Computed values

Within r2SCAN with the gap of HSE06, with independent particles, Rb$_2$TiO$_3$ (space group Cmce) is found to have an imaginary part of the film's refractive index at 633 nm of 0.00 and a film n at 633 nm of 1.74. Within DFT (r2SCAN), LaZnAl (space group P6$_3$mc) is found to have a theoretical density of 5.35 g cm⁻³, an energy relative to competing phases of 17 meV/atom, a cohesive energy of 3.46 eV/atom and a DOS at the Fermi level of 0.10 per eV per atom. Within DFT (r2SCAN), MnCo$_3$Si$_4$ (space group R3) is found to have a theoretical density of 6.62 g cm⁻³, an energy relative to competing phases of 33 meV/atom, a cohesive energy of 4.91 eV/atom and a DOS at the Fermi level of 0.07 per eV per atom. Sn$_2$MoO$_6$ (space group P4$_2$/mnm) was studied in hybrid DFT (HSE06), where its calculated bandgap energy equals 1.9 eV. Within hybrid DFT (HSE06), BaYCuSe3 (space group Cmcm) is found to have a mean atomic volume of 26 A^3/atom. Within r2SCAN+rVV10, Bi$_3$Te$_2$Se$_2$ (101) (space group C2/m) is found to have an E$_{vac}$ − E$_F$ of 4.0 eV. Sc$_2$BC$_2$ (110) (space group I4/mmm) was studied in DFT (r2SCAN), where its surface formation energy equals 1.3 J m⁻². Within HSE06, on the structure from r2SCANh, of the electrons alone, at long wavelengths, chalcopyrite CdSiAs$_2$ is found to have a refractive index n (HSE06) of 3.253 and a HSE06 birefringence of 0.022. Experiment gives DyAl2Si2 (P-3m1) a volume of 19.93 Å³/atom (diffraction). Within DFT (r2SCAN), DyAl$_2$Si$_2$ (space group P$\bar{3}$m1) is found to have a mean atomic volume of 20 A^3/atom. Within DFT (r2SCAN), TiWC$_2$ (10$\bar{1}$4) (space group R$\bar{3}$m) is found to have an E$_{vac}$ − E$_F$ of 3.8 eV. Within Boltzmann equation in the hybrid HSE06, YMoO$_3$ (space group Pnma) (remark: without scattering by spins) is found to have a lattice thermal conductivity anisotropy ratio κ$_{max}$/κ$_{min}$ at 300 K (BTE, HSE06) of 1.50, a LTC in the most thermally resistive direction at 300 K from the phonon Boltzmann equation at the HSE06 level of 2.08 W/m·K and an average lattice thermal conductivity at 300 K (HSE06) of 2.46 W/m·K. Mg3Cd (space group P63/mmc) was studied in DFT (r2SCAN), where its theoretical density equals 3.63 g cm⁻³, its energy relative to competing phases equals -8 meV/atom, its cohesive energy equals 1.63 eV/atom and its DOS at the Fermi level equals 0.28 per eV per atom.